DFT results

CuRuTiW [P4mm, tetragonal] by MACE-MPA-0 (machine-learned potential) -> elastic constant C44 86.11 GPa, Poisson's ratio from the Hill-averaged bulk and shear moduli 0.348, longitudinal sound speed in the polycrystalline material 5.095 km s⁻¹, aggregate shear-wave velocity VS 2.460 km s⁻¹, Debye temperature from elastic wave velocities 338.2 K
ε-zirconium(II) hydride by PET-OMAD-S (machine-learned potential) -> elastic constant C44 22.96 GPa, Poisson's ratio from the Hill-averaged bulk and shear moduli 0.416, longitudinal sound speed in the polycrystalline material 5.229 km s⁻¹, aggregate shear-wave velocity VS 1.980 km s⁻¹, Debye temperature from elastic wave velocities 322.4 K
rock-salt barium monoselenide [Fm-3m, cubic], at 6 GPa by DFT (PBEsol) -> elastic constant C44 12.09 GPa, Poisson's ratio from the Hill-averaged bulk and shear moduli 0.323, longitudinal sound speed in the polycrystalline material 4.199 km s⁻¹, aggregate shear-wave velocity VS 2.149 km s⁻¹, Debye temperature from elastic wave velocities 227.4 K
IrRu2 [P-3m1, trigonal] by PET-OMAD-S (machine-learned potential) -> elastic constant C44 213.6 GPa, Poisson's ratio from the Hill-averaged bulk and shear moduli 0.217, longitudinal sound speed in the polycrystalline material 6.340 km s⁻¹, aggregate shear-wave velocity VS 3.810 km s⁻¹, Debye temperature from elastic wave velocities 525.8 K
ordered Mg0.5Zn0.5O [P3m1, trigonal] by PET-OMAD-S (machine-learned potential) -> elastic constant C44 40.05 GPa, Poisson's ratio from the Hill-averaged bulk and shear moduli 0.357, longitudinal sound speed in the polycrystalline material 6.549 km s⁻¹, aggregate shear-wave velocity VS 3.089 km s⁻¹, Debye temperature from elastic wave velocities 453.8 K
rock-salt hafnium(III) nitride, at 12 GPa by DFT (PBEsol) -> elastic constant C44 132.0 GPa, Poisson's ratio from the Hill-averaged bulk and shear moduli 0.266, longitudinal sound speed in the polycrystalline material 6.393 km s⁻¹, aggregate shear-wave velocity VS 3.609 km s⁻¹, Debye temperature from elastic wave velocities 539.1 K [experiment: HfN (Fm-3m) at ambient pressure: C44 150 GPa (295 K, neutron scattering), Poisson's ratio 0.28 (sound velocity), Debye temperature 421 K (calorimetric)]
LaZn [Pm-3m], at 6 GPa by DFT (PBEsol) -> elastic constant C44 50.47 GPa, Poisson's ratio from the Hill-averaged bulk and shear moduli 0.332, longitudinal sound speed in the polycrystalline material 3.920 km s⁻¹, aggregate shear-wave velocity VS 1.965 km s⁻¹, Debye temperature from elastic wave velocities 231.3 K
In2PAs [P3m1] by PET-OMAD-S (machine-learned potential) -> elastic constant C44 23.57 GPa, Poisson's ratio from the Hill-averaged bulk and shear moduli 0.301, Vickers hardness (empirical model) 4.075 GPa, longitudinal sound speed in the polycrystalline material 4.271 km s⁻¹, aggregate shear-wave velocity VS 2.278 km s⁻¹, Debye temperature from elastic wave velocities 253.2 K
ordered AlSb0.75As0.25 [R3m, rhombohedral] by PET-MAD-S 1.6 (machine-learned potential) -> elastic constant C44 26.97 GPa, Poisson's ratio from the Hill-averaged bulk and shear moduli 0.268, Vickers hardness (empirical model) 4.508 GPa, longitudinal sound speed in the polycrystalline material 4.801 km s⁻¹, aggregate shear-wave velocity VS 2.703 km s⁻¹, Debye temperature from elastic wave velocities 295.4 K
Cu2InTi [Fm-3m, cubic], using the TiCu2Al cell parameters by DFT-LDA -> elastic constant C44 134.9 GPa, Poisson's ratio from the Hill-averaged bulk and shear moduli 0.351, longitudinal sound speed in the polycrystalline material 5.968 km s⁻¹, aggregate shear-wave velocity VS 2.863 km s⁻¹, Debye temperature from elastic wave velocities 409.4 K
GeHfNi [F-43m, cubic] by vdW-DF-cx -> elastic constant C44 76.54 GPa, Poisson's ratio from the Hill-averaged bulk and shear moduli 0.270, longitudinal sound speed in the polycrystalline material 4.859 km s⁻¹, aggregate shear-wave velocity VS 2.726 km s⁻¹, Debye temperature from elastic wave velocities 355.2 K
HfTaC [R3m] by PET-OMAD-S (machine-learned potential) -> elastic constant C44 16.35 GPa, Poisson's ratio from the Hill-averaged bulk and shear moduli 0.394, longitudinal sound speed in the polycrystalline material 3.963 km s⁻¹, aggregate shear-wave velocity VS 1.656 km s⁻¹, Debye temperature from elastic wave velocities 227.2 K